DFT results

Within DFT (PBEsol), LiZrAsO5 in C2/c (remark: without LO-TO splitting) is found to have a highest zone-center phonon frequency of 904 cm-1. rhombohedral CdInGaSiO$_6$ in R3 was studied in SCAN (remark: doubtful), where its hole mass (harmonic mean over directions) equals 2.234 m_e. stannite Ag$_2$ZnSnTe$_4$ was studied in PET-MAD-S 1.6 (machine-learned potential), where its bulk modulus equals 43 GPa. Within PET-OMAD-S+D3(BJ) (machine-learned potential), rhombohedral magnesium telluride in R$\bar{3}$m (under uniaxial strain of -3% in the [11$\bar{2}$0] direction) is found to have an energy relative to the unstrained cell of 2.808 meV/atom and a uniaxial stress, positive in tension of -1.020 GPa. hexagonal nickel monosilicide in P6$_3$/mmc was studied in r2SCAN meta-GGA, where its density equals 5.749 g/cm³, its mean distance to the nearest neighbour equals 2.338 Å, its lattice constant a equals 3.485 Å, its lattice constant c equals 4.766 Å and its mean distance from the Si site to its 6 nearest neighbours equals 2.338 Å. Experimentally, NiSi (B31 (MnP type), Pnma) has a density of 5.86 g/cm³. Within DFT (PBEsol), rhombohedral Ti$_4$Pt in R$\bar{3}$m is found to have a formation energy of -0.47 eV/atom. CdI2-type silicon disulfide (under uniaxial strain of +0.5% in the [11$\bar{2}$0] direction) was studied in vdW-DF3-opt2, where its volume equals 18.2 Å³/atom. In the lab, unstrained SiS2 (I-42d) shows a volume of 21.34 Å³/atom (diffraction). Within r2SCAN meta-GGA, A15 V$_3$Ge (under uniaxial strain of -1% in the [001] direction) (remark: without LO-TO splitting) is found to have a highest zone-center phonon frequency of 289 cm-1.